crystal & space group & case & measured & method & remark & result \\
\hline
monoclinic gallium(III) oxide & - & - & band gap = 4.9 eV (bulk) & mBJ & - & theoretical band gap 4.53 eV \\
InAg$_7$O$_4$ & No. 12 & - & - & PBE & - & mean bond length between the Ag site and its 2 nearest neighbours 2.093 Å \\
SrTi$_2$Si$_2$ & No. 164 & - & - & r2SCAN & - & net spin moment 0.40 μ_B/atom \\
La$_2$S$_2$Te & No. 164 & - & - & SevenNet-0 (machine-learned potential) & - & lowest optical phonon frequency at Γ (imaginary shown as negative) 68.29 cm-1 \\
SnSi$_2$Ge$_3$ & No. 156 & +1% uniaxial deformation along [0001], cell otherwise fixed & - & GFN1-xTB (tight binding) & - & energy relative to the unstrained structure 0.981 meV atom⁻¹; uniaxial normal stress (compression negative) 1.266 GPa \\
germania & No. 20 & - & GeO2 (rutile-type, P42/mnm): highest zone-centre phonon = 873 cm⁻¹ (300 K, micro-Raman spectroscopy) & PET-OMat-S (machine-learned potential) & without LO-TO splitting & ω$_{max}$(Γ) 1008 cm-1 \\
ordered BiTa$_{0.5}$Nb$_{1.5}$Ge$_2$Sb & No. 107 & - & - & SevenNet-l3i5 (machine-learned potential) & - & V/N 20.1 Å³ per atom \\
NaAgClBr & No. 160 & under biaxial strain of +1% in the (0001) plane & - & PBE+D3 & - & energy relative to the unstrained structure 0.516 meV atom⁻¹; ⟨σ$_∥$⟩ (tension positive) 0.346 GPa \\
ordered Sc$_{0.5}$Ga$_{0.5}$N & No. 8 & under biaxial strain of -2.25% in the (001) plane & - & PET-OMat-S (machine-learned potential) & - & V/N 12.7 Å³ per atom \\
ordered Sc$_{0.25}$Al$_{0.75}$N & No. 221 & - & Sc0.25Al0.75N (wurtzite, P63mc): static permittivity = 12.5 (film, along c, impedance spectroscopy) & PBEsol & - & static k value 33.8 \\
AgIn4 & I4/mmm & - & - & r2SCAN & - & enthalpy of formation 0.01 eV/atom \\
ScSbTe2Se & - & sheet & - & PBE & doubtful & electron affinity (EA) 4.52 eV \\
LiCuO$_4$ & No. 38 & - & - & PBEsol & - & V/N 9.2 Å³ per atom \\
sodium niobate & No. 160 & - & NaNbO3 (Pbcm): formation enthalpy = -2.7277 eV/atom (298 K) & SevenNet-0 (machine-learned potential) & - & enthalpy of formation -2.43 eV/atom \\
Nb$_2$CoInS$_2$ & No. 6 & - & - & SCAN & - & N(E) within ~0.2 eV of E$_F$ 0.485 states/eV per atom \\
Fe$_2$Co$_3$Cu$_3$ & No. 99 & under biaxial strain of +3.6% in the (001) plane & - & PBE+D2 & - & net spin moment 1.29 μ_B/atom \\
WSSe & - & 2D form, -1% in-plane biaxial strain & - & GFN1-xTB (tight binding) & - & theoretical minimum direct band gap 2.275 eV \\
Ga7AlSb8 & Pmm2 & - & - & PET-MAD-S 1.6 (machine-learned potential) & - & V/N 29.0 Å³ per atom \\
Pd$_3$Ag$_3$Sn$_2$ & No. 25 & [010], [100] shear strain component = +6.75% & - & PBEsol & - & N(E) within ~0.2 eV of E$_F$ 0.416 states/eV per atom \\
Ti$_3$Si$_3$N$_8$ & No. 6 & - & - & WC & doubtful & CBM effective mass 1.25 m_e \\
Fe$_2$OSe & No. 65 & under biaxial strain of +1% in the (001) plane & - & PET-OMat-S (machine-learned potential) & - & V/N 15.9 Å³ per atom \\
Ta$_4$NiP & No. 124 & - & - & PBE & - & net spin moment 0.00 μ_B/atom \\
HfNbGe$_4$ & No. 22 & under biaxial strain of -1.5% in the (001) plane & - & PBE & - & V/N 16.8 Å³ per atom \\
MgCrPCl & No. 160 & - & - & PBE+D3(BJ) & - & V/N 18.7 Å³ per atom \\
ordered ZnSe$_{0.5}$S$_{0.5}$ & No. 115 & - & - & PBE+D3(BJ) & - & V/N 20.9 Å³ per atom \\
CoPd$_3$AgCd$_3$ & No. 99 & - & - & PBE & - & V/N 17.1 Å³ per atom \\
Al2PAs & R-3m & - & - & SevenNet-l3i5 (machine-learned potential) & without LO-TO splitting & ω$_{max}$(Γ) 293 cm-1 \\
WReTe$_4$ & No. 187 & external pressure of 3 GPa & - & LDA & - & V/N 22.4 Å³ per atom \\
CoPd$_3$Ni$_2$ & No. 12 & -4.5% [001] uniaxial strain & - & LDA & - & net spin moment 0.68 μ_B/atom \\
ordered GeS$_{0.125}$Se$_{0.875}$ & No. 8 & - & - & HSE06@PBE & - & theoretical band gap 1.23 eV \\
Zn$_2$MnGe$_2$ & No. 44 & - & - & RPBE & - & theoretical band gap 0.00 eV \\
Ag$_2$ZnC$_4$N$_4$S$_4$ & No. 15 & +1.5% uniaxial deformation along [100], cell otherwise fixed & - & PBEsol & doubtful & reciprocal of the direction-averaged inverse hole effective mass 3.188 m_e \\